Calculated properties

* Ir2Si (Pnma), Mn substituting for Si, 1 in 8: r2SCAN length of lattice vector a 5.258 Å, b 4.002 Å, length of lattice vector c 7.690 Å, avg. dopant–NN distance (7 neighbors) 2.544 Å, relative variation of the volume per atom 0.253 %
* cubic WPdNi4 (F-43m): r2SCAN length of lattice vector a 6.560 Å
* SrIrZnSn (R3m), Sb substituting for Sn, 1 in 8: r2SCAN length of lattice vector a 4.445 Å, length of lattice vector c 16.93 Å, avg. dopant–NN distance (6 neighbors) 2.785 Å, relative variation of the volume per atom -0.047 %
* rhombohedral Ca4Au2Ge (R-3m), Na incorporated on the Ca sublattice (Na_Ca) (5-fold site), 6.25% Na-doped: r2SCAN length of lattice vector a 5.054 Å, length of lattice vector c 25.09 Å, avg. dopant–NN distance (5 neighbors) 3.148 Å, relative variation of the volume per atom -0.734 %
* hexagonal PtCu6Zn (P-6m2), Au incorporated on the Cu sublattice (Au_Cu) (site 1 of 2), substitution level 1/18: r2SCAN length of lattice vector a 5.197 Å, length of lattice vector c 4.254 Å, avg. dopant–NN distance (12 neighbors) 2.657 Å, relative variation of the volume per atom 2.325 %
* trigonal NbGe2 (P3_212): r2SCAN length of lattice vector a 4.980 Å, length of lattice vector c 6.776 Å
* WC-type NbN (P-6m2), Sn substituting for Nb, 1 in 18: r2SCAN length of lattice vector a 2.959 Å, length of lattice vector c 2.896 Å, avg. dopant–NN distance (6 neighbors) 2.366 Å, relative variation of the volume per atom 1.117 %
* β-BiF3: HSE06 length of lattice vector a 6.527 Å, b 7.015 Å, length of lattice vector c 5.106 Å, density ρ 7.556 g/cc, avg. NN distance rNN 2.269 Å, shortest interatomic distance 2.199 Å [experiment: a = 6.56, b = 7.017, c = 4.845 Å (powder XRD, on the paper's own axes); BiF3 (phase not stated): density = 8.3 g/cm³]
* orthorhombic Ca2Ag (Pnma): r2SCAN length of lattice vector a 6.201 Å, b 4.394 Å, length of lattice vector c 14.61 Å, density ρ 3.138 g/cc, avg. NN distance rNN 3.010 Å, shortest interatomic distance 2.822 Å
* monoclinic Mg2GaGe (P2_1/m): r2SCAN length of lattice vector a 5.226 Å, b 3.982 Å, length of lattice vector c 7.816 Å
* cubic YAg5 (F-43m), Pt incorporated on the Ag sublattice (Pt_Ag) (6-fold site), substitution level 1/20: r2SCAN length of lattice vector a 7.740 Å, avg. dopant–NN distance (6 neighbors) 2.751 Å, relative variation of the volume per atom -0.579 %
* hexagonal Ni2Ge (P6_3/mmc), Au incorporated on the Ni sublattice (Au_Ni) (14-fold site), substitution level 1/24: r2SCAN length of lattice vector a 4.002 Å, length of lattice vector c 5.084 Å, avg. dopant–NN distance (14 neighbors) 2.681 Å, relative variation of the volume per atom 2.167 %
* monoclinic La2Cr2C3 (C2/m), Fe incorporated on the Cr sublattice (Fe_Cr), substitution level 1/8: r2SCAN length of lattice vector a 10.33 Å, b 3.578 Å, length of lattice vector c 5.896 Å, avg. dopant–NN distance (4 neighbors) 1.930 Å, relative variation of the volume per atom -0.584 %
* orthorhombic HfSnO4 (Cmmm): HSE06 length of lattice vector a 6.827 Å, b 6.773 Å, length of lattice vector c 3.199 Å, density ρ 8.110 g/cc, avg. NN distance rNN 2.067 Å, average distance between Hf and its 6 nearest neighbours 2.084 Å
* orthorhombic ZrAgZnSn (Pmmm), Ta incorporated on the Zr sublattice (Ta_Zr), substitution level 1/8: r2SCAN length of lattice vector a 4.095 Å, b 4.220 Å, length of lattice vector c 4.368 Å, avg. dopant–NN distance (12 neighbors) 2.948 Å, relative variation of the volume per atom -1.090 %
* tetragonal ZrIr5P (P4/mmm): r2SCAN length of lattice vector a 3.955 Å, length of lattice vector c 6.722 Å